| compound | space group | system | method | remark | result | measured |
|---|---|---|---|---|---|---|
| Au3VSe4 | P-43m, #215 | - | HSE06 hybrid DFT | - | V/N 27.8 Å³ per atom | - |
| Mg2AuAg | P4/mmm | - | DFT-LDA | - | V/N 16.8 Å³ per atom | - |
| Mg2PbSiPAs3 | P1 | - | HSE06 hybrid DFT | - | V/N 25.5 Å³ per atom | - |
| EuPtAgGe2 | I-4m2, #119 | - | r2SCAN meta-GGA | not the ground state | V/N 19.9 Å³ per atom | - |
| Be2HgZn3Te6 | P3m1, #156 | - | DFT (PBEsol) | - | hole eff. mass (directional harmonic avg.) 0.255 m_e; polycrystalline shear modulus in the Voigt-Reuss-Hill approximation 24.19 GPa; VRH Young's modulus 62.64 GPa; elastic tensor component C11 82.07 GPa; elastic tensor component C12 34.63 GPa | - |
| CdHgZnTe3 | P3m1, #156 | - | HSE06 hybrid DFT | - | theoretical E_gap 0.96 eV | - |
| FrGaTe2 | P63/mmc | - | MS1 | doubtful: the gap is so narrow that the bands may be crossed or inverted | theoretical E_gap 0.08 eV | - |
| Tl2Pb2S3 | C2/m | -1% biaxial strain in the (001) plane | rVV10 | - | theoretical direct band gap 0.862 eV | - |
| Pb3SeTe2 | P-3m1 | - | WC | - | enthalpy of formation -0.47 eV per atom | - |
| Mg2CdTe3 | Cmc2_1, #36 | - | HSE06 hybrid DFT | - | theoretical E_gap 2.72 eV | - |
| CoAlGe | P4/nmm, #129 | - | PET-OMat-S (machine-learned potential) | - | polycrystalline shear modulus in the Voigt-Reuss-Hill approximation 61.42 GPa; VRH Young's modulus 157.4 GPa; elastic tensor component C11 190.7 GPa; elastic tensor component C12 52.78 GPa; elastic tensor component C13 87.87 GPa; elastic tensor component C33 273.8 GPa | - |
| LiMgVO4 | Cmcm, #63 | - | r2SCAN meta-GGA | - | V/N 10.7 Å³ per atom | volume = 10.80 Å³/atom (293 K, diffraction) |